First-principles data

V4O7F5 (P1, #1)
functional: r2SCAN+U
linear pressure coefficient of Eg: -73.0 meV/GPa
theoretical band gap volume deformation potential: 1.52 eV
theoretical change in the smallest direct energy gap per unit volumetric strain: 1.55 eV
volume dependence of the magnetic moment, ∂ln m/∂ln V: 0.19
bulk modulus: 20.8 GPa

Rb2KHoF6 (P21/c, #14)
functional: r²SCAN
remark: 4f levels left out
linear pressure coefficient of Eg: 136 meV/GPa
theoretical band gap volume deformation potential: -4.74 eV
theoretical change in the smallest direct energy gap per unit volumetric strain: -4.87 eV
bulk modulus: 35.0 GPa

VRhAs (Pnma)
functional: r²SCAN
linear pressure coefficient of Eg: -5.2 meV/GPa
theoretical band gap volume deformation potential: 0.88 eV
theoretical change in the smallest direct energy gap per unit volumetric strain: 0.29 eV
volume dependence of the magnetic moment, ∂ln m/∂ln V: 1.32
bulk modulus: 168 GPa

Na8TiP4 (Fd-3m, #227)
functional: r²SCAN
linear pressure coefficient of Eg: 36.2 meV/GPa
theoretical band gap volume deformation potential: -1.10 eV
bulk modulus: 30.3 GPa

InTe (R-3m, #166)
functional: r2SCAN+rVV10
linear pressure coefficient of Eg: -146 meV/GPa
theoretical band gap volume deformation potential: 3.16 eV
theoretical change in the smallest direct energy gap per unit volumetric strain: -0.85 eV
bulk modulus: 21.7 GPa
observed: InTe (I4/mcm): bulk modulus = 28.7 GPa (high-pressure diffraction)

BaAlPbH (P3m1)
functional: r2SCAN+rVV10
linear pressure coefficient of Eg: 110 meV/GPa
theoretical band gap volume deformation potential: -4.32 eV
theoretical change in the smallest direct energy gap per unit volumetric strain: -4.32 eV
bulk modulus: 39.1 GPa

Ca2RuH6 (Fm-3m, #225)
functional: r²SCAN
linear pressure coefficient of Eg: 21.4 meV/GPa
theoretical band gap volume deformation potential: -1.31 eV
theoretical change in the smallest direct energy gap per unit volumetric strain: -1.33 eV
bulk modulus: 61.2 GPa

NiGa(BO3)2 (P-1, #2)
functional: r2SCAN+U
linear pressure coefficient of Eg: 27.1 meV/GPa
theoretical band gap volume deformation potential: -4.68 eV
theoretical change in the smallest direct energy gap per unit volumetric strain: -2.65 eV
volume dependence of the magnetic moment, ∂ln m/∂ln V: 2.24
bulk modulus: 173 GPa

Mn3O4 (I41/a, #88)
functional: r2SCAN+U
linear pressure coefficient of Eg: -2.5 meV/GPa
theoretical band gap volume deformation potential: 0.39 eV
theoretical change in the smallest direct energy gap per unit volumetric strain: 0.33 eV
volume dependence of the magnetic moment, ∂ln m/∂ln V: 0.22
bulk modulus: 160 GPa
observed: Mn3O4 (tetragonal spinel, I41/amd): bulk modulus = 134 GPa (powder, high-pressure XRD)

Na5V3F14 (Cccm, #66)
functional: r2SCAN+U
linear pressure coefficient of Eg: -5.2 meV/GPa
theoretical band gap volume deformation potential: 0.24 eV
theoretical change in the smallest direct energy gap per unit volumetric strain: 0.24 eV
volume dependence of the magnetic moment, ∂ln m/∂ln V: 0.02
bulk modulus: 46.9 GPa

SbO2F (Pnna, #52)
functional: r²SCAN
linear pressure coefficient of Eg: 37.6 meV/GPa
theoretical band gap volume deformation potential: -1.92 eV
theoretical change in the smallest direct energy gap per unit volumetric strain: -4.32 eV
bulk modulus: 51.0 GPa

Mg4Se3S (Pmn21, #31)
functional: r2SCAN+rVV10
linear pressure coefficient of Eg: 87.0 meV/GPa
theoretical band gap volume deformation potential: -4.63 eV
theoretical change in the smallest direct energy gap per unit volumetric strain: -4.63 eV
bulk modulus: 53.1 GPa

CaPS4 (P-1, #2)
functional: r2SCAN+rVV10
linear pressure coefficient of Eg: -64.1 meV/GPa
theoretical band gap volume deformation potential: 0.93 eV
theoretical change in the smallest direct energy gap per unit volumetric strain: 1.17 eV
bulk modulus: 14.4 GPa

Ba5Pt2O9 (P321, #150)
functional: r²SCAN
linear pressure coefficient of Eg: 11.7 meV/GPa
theoretical band gap volume deformation potential: -0.99 eV
theoretical change in the smallest direct energy gap per unit volumetric strain: -1.27 eV
bulk modulus: 84.8 GPa

KCr(SO4)2 (P-3, #147)
functional: r2SCAN+U
linear pressure coefficient of Eg: 30.1 meV/GPa
theoretical band gap volume deformation potential: -0.81 eV
theoretical change in the smallest direct energy gap per unit volumetric strain: -0.86 eV
volume dependence of the magnetic moment, ∂ln m/∂ln V: 0.01
bulk modulus: 26.8 GPa

GdPSeS3 (P21/m, #11)
functional: r2SCAN+rVV10
linear pressure coefficient of Eg: -113 meV/GPa
theoretical band gap volume deformation potential: 2.57 eV
theoretical change in the smallest direct energy gap per unit volumetric strain: 0.91 eV
volume dependence of the magnetic moment, ∂ln m/∂ln V: 0.01
bulk modulus: 22.7 GPa

CaMgSnAs2 (Cmc21)
functional: r2SCAN+rVV10
linear pressure coefficient of Eg: 3.1 meV/GPa
theoretical band gap volume deformation potential: -0.14 eV
theoretical change in the smallest direct energy gap per unit volumetric strain: 0.79 eV
bulk modulus: 43.8 GPa

Gd2Ni2O5 (P4/mmm, #123)
functional: r2SCAN+U
linear pressure coefficient of Eg: -31.8 meV/GPa
theoretical band gap volume deformation potential: 4.47 eV
volume dependence of the magnetic moment, ∂ln m/∂ln V: 0.10
bulk modulus: 140 GPa

Ru2O2F3 (C2/c, #15)
functional: r²SCAN
linear pressure coefficient of Eg: -2.2 meV/GPa
theoretical band gap volume deformation potential: 0.27 eV
theoretical change in the smallest direct energy gap per unit volumetric strain: 0.11 eV
volume dependence of the magnetic moment, ∂ln m/∂ln V: 0.22
bulk modulus: 119 GPa

Gd3BiO3 (C2/m, #12)
functional: r²SCAN
linear pressure coefficient of Eg: 16.9 meV/GPa
theoretical band gap volume deformation potential: -1.63 eV
theoretical change in the smallest direct energy gap per unit volumetric strain: -1.87 eV
volume dependence of the magnetic moment, ∂ln m/∂ln V: 0.02
bulk modulus: 96.1 GPa

Ba2Ag2NiO2Se2 (I4/mmm, #139)
functional: r²SCAN
linear pressure coefficient of Eg: 41.1 meV/GPa
theoretical band gap volume deformation potential: -2.69 eV
theoretical change in the smallest direct energy gap per unit volumetric strain: -2.69 eV
volume dependence of the magnetic moment, ∂ln m/∂ln V: 0.06
bulk modulus: 65.3 GPa

CsCl-type TlI (Pm-3m)
functional: r2SCAN+rVV10
linear pressure coefficient of Eg: -156 meV/GPa
theoretical band gap volume deformation potential: 3.64 eV
theoretical change in the smallest direct energy gap per unit volumetric strain: 2.09 eV
bulk modulus: 23.3 GPa
observed: TlI (Cmcm): bulk modulus = 17.1 GPa

CaZnP (C2/m, #12)
functional: r²SCAN
linear pressure coefficient of Eg: 8.2 meV/GPa
theoretical band gap volume deformation potential: -0.51 eV
theoretical change in the smallest direct energy gap per unit volumetric strain: 1.26 eV
bulk modulus: 62.0 GPa

LiIn(CN2)2 (Pbcn)
functional: r²SCAN
linear pressure coefficient of Eg: -5.2 meV/GPa
theoretical band gap volume deformation potential: 0.32 eV
theoretical change in the smallest direct energy gap per unit volumetric strain: 0.41 eV
bulk modulus: 61.8 GPa